DFT results

Task: estimate the r²SCAN result for Pb2Sn2S3Se in R3m (remark: doubtful: the gap is so narrow that the bands may be inverted).
Answer: directionally averaged hole effective mass (harmonic mean) 0.099 m0

Q: What does PET-OMAD-S (machine-learned potential) give for a two-dimensional crystal of HfTe2?
A: The average in-plane Young's modulus of the sheet is 43.29 N/m.

Q: What does PET-OMAD-S (machine-learned potential) give for Pt2GeSi in Pmma ((001) in-plane biaxial strain of +2%)?
A: The volume is 15.5 Å³/atom.

Q: What does MACE-MPA-0 (machine-learned potential) give for Sr2NbTiO6 in P4/mmm?
A: The volume is 13.0 Å³/atom.

Task: estimate the GGA-PBEsol result for Ga3AlO6 in R32.
Answer: mass per unit volume 5.843 g/cm^3, average nearest-neighbor distance 1.905 Å, lattice parameter a 4.948 Å, cell parameter along the c axis 26.71 Å and mean bond length between the Ga site and its 6 nearest neighbours 2.003 Å

Q: What does MACE-MPA-0 (machine-learned potential) give for LaIn2Sn in P4/mmm?
A: The volume is 27.5 Å³/atom.

Q: What does GGA-PBEsol give for WCoGe in P-62m (FM) (remark: doubtful: it includes the strain energy of another functional's geometry)?
A: The formation energy per atom is 0.00 eV/atom.

Task: estimate the GW (G₀W₀@PBE) result for BaPbZr2O6 in Pmm2 (-3% biaxial strain in the (001) plane).
Answer: computed direct gap Eg,dir 5.096 eV

Task: estimate the r²SCAN result for SnGe3Si2N8 in Pm (remark: doubtful).
Answer: directionally averaged hole effective mass (harmonic mean) 1.545 m0

Q: What does GGA-PBE give for CrB-type NiB?
A: The lattice parameter a is 2.949 Å, the lattice parameter b is 7.360 Å, the cell parameter along the c axis is 2.979 Å, the mass per unit volume is 7.140 g/cm^3 and the average nearest-neighbor distance is 1.946 Å.
Experiment gives it a = 2.925, b = 7.396, c = 2.966 Å (diffraction, on the paper's own axes) and a density of 7.13 g/cm³ (CrB type).

Task: estimate the WC result for VSe in R-3m.
Answer: computed E_gap 0.00 eV

Task: estimate the MACE-MPA-0 (machine-learned potential) result for Hf2CN in R-3m ((0001) in-plane biaxial strain of -0.5%).
Answer: volume 11.9 Å³/atom

Task: estimate the PET-MAD-S 1.6 (machine-learned potential) result for TiNbC2 in P4/mmm.
Answer: G_VRH 179.8 GPa, Hill-averaged Young's modulus 433.9 GPa, elastic stiffness constant C11 481.2 GPa, elastic stiffness constant C12 172.8 GPa, elastic stiffness constant C13 84.07 GPa and elastic stiffness constant C33 572.9 GPa

Task: estimate the GGA-PBE result for L12 ScAl3 ((001) in-plane biaxial strain of -1.5%).
Answer: mass per unit volume 3.091 g/cm^3, average nearest-neighbor distance 2.860 Å, smallest first-neighbour distance of scandium 2.860 Å, longest Sc bond length in the first coordination shell 2.892 Å and strain perpendicular to the (001) plane 0.706 %
Experiment gives unstrained ScAl3 (Pm-3m) a density of 3.032 g/cm³ (X-ray density).

Task: estimate the r²SCAN result for HgCuAs in P4/nmm.
Answer: average DOS within approximately ±0.2 eV of the Fermi level 0.323 states/eV per atom

Q: What does GGA-PBE give for Al2B2N3P in Cm (remark: doubtful)?
A: The directionally averaged hole effective mass (harmonic mean) is 0.457 m0.

Task: estimate the SevenNet-0+D3(BJ) (machine-learned potential) result for CdHfO3 in R3c.
Answer: G_VRH 69.88 GPa, Hill-averaged Young's modulus 184.4 GPa, elastic stiffness constant C11 292.3 GPa, elastic stiffness constant C12 148.4 GPa, elastic stiffness constant C13 120.0 GPa and elastic stiffness constant C33 207.2 GPa

Task: estimate the PET-OMat-S (machine-learned potential) result for Ta2MoCN2 in Amm2.
Answer: G_VRH 162.9 GPa and Hill-averaged Young's modulus 414.8 GPa

Task: estimate the LDA result for Zr5HfCN5 in P3m1.
Answer: computed E_gap 0.00 eV

Q: What does rigid-ion Morse (force field) give for ZrGeO4 in I-4m2 (P = 4 GPa) (remark: doubtful: it relaxed to a cell whose proportions differ from the given one's by over 8%)?
A: The volume is 12.1 Å³/atom.
Experiment gives ZrGeO4 (I41/a) at ambient pressure a volume of 10.41 Å³/atom (diffraction).

Q: What does r²SCAN give for HfTi2TaO8 in Imm2?
A: The formation energy per atom is -3.39 eV/atom.

Q: What does GLLB-SC give for SnCdO2 in Aem2 (with the lattice vectors of SnGeO2)?
A: The directionally averaged hole effective mass (harmonic mean) is 1.052 m0.

Task: estimate the GGA-PBE result for YAuO2 in P6_3/mmc ((0001) in-plane biaxial strain of +1.5%).
Answer: volume 17.2 Å³/atom

Task: estimate the rigid-ion Morse (force field) result for h-MgO ((11-20) in-plane biaxial strain of -0.8%).
Answer: energy relative to the unstrained structure 0.631 meV/atom and average in-plane normal stress (+ tensile, − compressive) -1.113 GPa